PET-OMat-S (machine-learned potential) gives BaSnTe (space group No. 187) a lowest Γ-point phonon frequency excluding acoustic modes (imaginary reported as negative) of 42.77 cm-1. PBEsol gives Cd2RaSb2 (space group No. 164) a lowest Γ-point phonon frequency excluding acoustic modes (imaginary reported as negative) of 37.21 cm-1. r2SCAN+D3(BJ) gives Hf3O8Ti (space group No. 12) (-0.8% biaxial strain in the (001) plane) a lowest Γ-point phonon frequency excluding acoustic modes (imaginary reported as negative) of 73.95 cm-1, an average high-frequency dielectric constant of 4.948 and a n_avg (long-wavelength limit, mean over directions) of 2.224. PET-OMat-S (machine-learned potential) predicts that As2In5Sb3 (space group No. 44) has a lowest Γ-point phonon frequency excluding acoustic modes (imaginary reported as negative) of 31.58 cm-1. PBEsol predicts that Ba4Po3S (space group No. 221) has a lowest Γ-point phonon frequency excluding acoustic modes (imaginary reported as negative) of -46.32 cm-1, an average high-frequency dielectric constant of 6.650, a n_avg (long-wavelength limit, mean over directions) of 2.579 and a n_e − n_o of 0.000. HSE06 gives MoNi4 (space group No. 87) (+3% biaxial strain in the (001) plane, other dimensions held) a lowest Γ-point phonon frequency excluding acoustic modes (imaginary reported as negative) of 157.5 cm-1. r2SCAN+D3(BJ) predicts that AcBrMgSi (space group No. 166) has a lowest Γ-point phonon frequency excluding acoustic modes (imaginary reported as negative) of 37.83 cm-1. In the lab, O4SrY2 (Pnma) shows a thermal conductivity of 7.6 W/(m K) (polycrystal, 99% dense, 300 K, laser flash with DSC heat capacity). r2SCAN predicts that O4SrY2 (space group No. 63) has a lowest Γ-point phonon frequency excluding acoustic modes (imaginary reported as negative) of 53.48 cm-1, an average κ_L at 300 K of 8.464 W m⁻¹ K⁻¹ and a Tr(κ_L)/3 at 300 K with zero isotopic mass variance of 8.480 W m⁻¹ K⁻¹. Measurements on unstrained BiO4V (phase not stated) find a refractive index of 2.45 (single crystal, at 670 nm, mean refractive index). r2SCAN predicts that tetragonal zircon BiO4V (+0.8% biaxial strain in the (001) plane) has a lowest Γ-point phonon frequency excluding acoustic modes (imaginary reported as negative) of 63.70 cm-1, an average high-frequency dielectric constant of 5.273, a n_avg (long-wavelength limit, mean over directions) of 2.296 and a n_e − n_o of 0.325. HSE06 gives Cu2HfPt (space group No. 123) a lowest Γ-point phonon frequency excluding acoustic modes (imaginary reported as negative) of 68.83 cm-1. PBEsol predicts that CuBS2 (space group I-42d) (+3% biaxial strain in the (110) plane, other dimensions held) has a lowest Γ-point phonon frequency excluding acoustic modes (imaginary reported as negative) of 96.80 cm-1, an average high-frequency dielectric constant of 8.612 and a n_avg (long-wavelength limit, mean over directions) of 2.935. PBEsol gives RuV5 (space group No. 65) (-0.75% biaxial strain in the (100) plane) a lowest Γ-point phonon frequency excluding acoustic modes (imaginary reported as negative) of 215.9 cm-1. PBEsol predicts that BiLiOSe (space group No. 129) (-2.25% biaxial strain in the (001) plane) has a lowest Γ-point phonon frequency excluding acoustic modes (imaginary reported as negative) of 63.61 cm-1, an average high-frequency dielectric constant of 8.699, a n_avg (long-wavelength limit, mean over directions) of 2.949 and a n_e − n_o of -0.303. HISS+SOC predicts that CuK4O2RbS (space group No. 123) has a lowest Γ-point phonon frequency excluding acoustic modes (imaginary reported as negative) of 53.89 cm-1. PBEsol gives Al2Nb2Ti (space group No. 127) a lowest Γ-point phonon frequency excluding acoustic modes (imaginary reported as negative) of 120.6 cm-1. r2SCAN gives Ba2O6ScZr (space group No. 12) (on the lattice of Ba2YZrO6) a lowest Γ-point phonon frequency excluding acoustic modes (imaginary reported as negative) of 80.87 cm-1. PBEsol gives Ca2RhZn3 (space group No. 166) a lowest Γ-point phonon frequency excluding acoustic modes (imaginary reported as negative) of 108.6 cm-1, an ab-plane electron-phonon resistivity at 300 K of 20.99 μΩ·cm, a c-axis ρ_e-ph at 300 K of 36.96 μΩ·cm, an electron-phonon interaction constant lambda of 0.441 and an electron mean free path at 300 K of 5.540 nm. HSE06 predicts that HfTiZn (space group P4/nmm) (remark: doubtful: it relaxed to a cell whose proportions differ from the given one's by over 8%) has a lowest Γ-point phonon frequency excluding acoustic modes (imaginary reported as negative) of 64.01 cm-1. Experimentally, unstrained N4Si3 (P63/m) has a thermal conductivity of 29 W/(m K) (ceramic, hot-pressed sintered body) and a thermal conductivity of 69 W/(m K) (in the basal plane, 300 K). Experimentally, unstrained N4Si3 (β, P63/m) has a thermal conductivity of 180 W/(m K) (single crystal, along c, single grain within a sintered ceramic, thermoreflectance microscopy). PBEsol gives β-N4Si3 (-2% uniaxial strain along [0001]) a lowest Γ-point phonon frequency excluding acoustic modes (imaginary reported as negative) of 177.8 cm-1, an average κ_L at 300 K of 153.6 W m⁻¹ K⁻¹, a κ_L (⊥ c, 300 K) of 103.4 W m⁻¹ K⁻¹, a κ_L,c(300 K) of 254.2 W m⁻¹ K⁻¹ and a Tr(κ_L)/3 at 300 K with zero isotopic mass variance of 160.1 W m⁻¹ K⁻¹. r2SCAN gives Br2FrK (space group No. 166) a lowest Γ-point phonon frequency excluding acoustic modes (imaginary reported as negative) of 51.93 cm-1. PET-MAD-S 1.6 (machine-learned potential) gives Ag3Au3H4F2 (space group Cm) a lowest Γ-point phonon frequency excluding acoustic modes (imaginary reported as negative) of 11.92 cm-1. optPBE-vdW predicts that AgCuIn2Se4 (space group No. 82) has a lowest Γ-point phonon frequency excluding acoustic modes (imaginary reported as negative) of 32.51 cm-1. r2SCAN gives Cs3S3Sb (space group No. 160) a lowest Γ-point phonon frequency excluding acoustic modes (imaginary reported as negative) of 36.99 cm-1, an average high-frequency dielectric constant of 3.691, a n_avg (long-wavelength limit, mean over directions) of 1.921 and a n_e − n_o of -0.102. r2SCAN predicts that rutile GeO2 (space group No. 136) (+6.75% shear strain between [001] and [110]) has a lowest Γ-point phonon frequency excluding acoustic modes (imaginary reported as negative) of 163.0 cm-1.